Calculated properties

Q: What does PBEsol give for Fe₅Al₂ (R3̄m)?
A: The calculated band gap is 0.00 eV.

Task: estimate the AM05 result for Hf₂ZrTiN₄ (P6̄m2).
Answer: calculated band gap 0.00 eV

Q: What does HSE06 give for Cu₂CdSiO₃Se (Cm) (remark: doubtful)?
A: The calculated band gap is 0.61 eV.

Task: estimate the WC result for Mg₂SeS (P4̄m2) (1/1 superlattice).
Answer: calculated band gap 2.73 eV

Task: estimate the vdW-DF-cx result for Mg₂Cd₄S₃Se₃ (Cm).
Answer: calculated band gap 0.43 eV

Q: What does LDA (VWN) give for CoIn₂ (P4/mmm)?
A: The calculated band gap is 0.00 eV.

Q: What does HSEsol give for ScRhCuAu (Pmmm)?
A: The calculated band gap is 0.00 eV.

Q: What does r2SCAN give for Rh2Ni (Immm)?
A: The calculated band gap is 0.00 eV.

Q: What does HISS give for NbMoN (Pmn2₁)?
A: The calculated band gap is 0.00 eV.

Q: What does HSE12s give for FeSi-type RuSi (P2₁3) (ε_biax = +1.5% in the (001) plane)?
A: The calculated band gap is 0.64 eV.
Experimentally, unstrained RuSi (P213) has a band gap of 0.31 eV (activated resistivity).

Task: estimate the HSE06 result for TaNbAsP (Pmm2).
Answer: calculated band gap 0.00 eV

Task: estimate the HSE06 result for Sr₂CdO₃ (P3̄m1).
Answer: calculated band gap 3.57 eV

Task: estimate the HSE06 result for V2MoCr (F-43m) (+3% biaxial strain in the (001) plane, other dimensions held).
Answer: calculated band gap 0.00 eV

Task: estimate the PBEsol result for LiIn₅ (P4/mmm).
Answer: calculated band gap 0.00 eV

Q: What does LDA give for Zr₂CuAs₄ (P4̄m2) (ε_biax = +0.75% in the (001) plane)?
A: The calculated band gap is 0.00 eV.

Task: estimate the PBE0 result for SrZrO₃ (P2₁/m).
Answer: calculated band gap 5.98 eV

Q: What does LDA give for La₄BiAsSb₂ (P2/m)?
A: The calculated band gap is 0.00 eV.

Task: estimate the rMGGAC result for Mg2Zn2S3Te (Amm2) (at 4 GPa).
Answer: calculated band gap 2.15 eV

Q: What does PBEsol+DMFT give for RuCu₈ (I4/mmm)?
A: The calculated band gap is 0.00 eV.

Q: What does HSE06 give for Ni3Ag2Bi (P-6m2) (on the lattice of Ni3In2Bi)?
A: The calculated band gap is 0.00 eV.

Q: What does HSE06 give for Ga5Al3Sb4As4 (Amm2) (+3% uniaxial strain along [100], other dimensions held)?
A: The calculated band gap is 0.70 eV.

Task: estimate the PBE0 result for cubic CdSe (F4̄3m) (ε_biax = +3% in the (111) plane).
Answer: calculated band gap 1.66 eV
In experiments on unstrained CdSe (sphalerite, F-43m), the band gap is 1.7 eV (300 K, direct).

Task: estimate the HSE06 result for Zr₃InB (Pm3̄m).
Answer: calculated band gap 0.00 eV

Q: What does TM give for Hf₂PtPd (Cmmm) (constrained to the Ti₂PtPd lattice)?
A: The calculated band gap is 0.00 eV.

Task: estimate the HSE06 result for Mn₂CoIn (F4̄3m) (remark: not the ground state).
Answer: calculated band gap 0.00 eV

Q: What does HSE06 give for RuZn₂Pd (Cmmm)?
A: The calculated band gap is 0.00 eV.

Task: estimate the PBE0 result for Hg₄SSe₂Te (Pmm2) (remark: doubtful: the k-points may have missed a band edge, or a crossing of bands).
Answer: calculated band gap 0.24 eV

Task: estimate the r2SCAN result for Ir₆Cd₃AlGa₂ (Cmmm).
Answer: calculated band gap 0.00 eV

Q: What does HSE06 give for Ga2Al2PAs3 (Fmm2)?
A: The calculated band gap is 2.02 eV.

Q: What does PBEsol give for AuSi (Pnma)?
A: The calculated band gap is 0.00 eV.

Task: estimate the AM05 result for MgCd2WO6 (R3) (+3% shear strain between [0001] and [11-20]).
Answer: calculated band gap 2.39 eV

Task: estimate the HSE06 result for NbMo₂Pt (P4₂/mmc).
Answer: calculated band gap 0.00 eV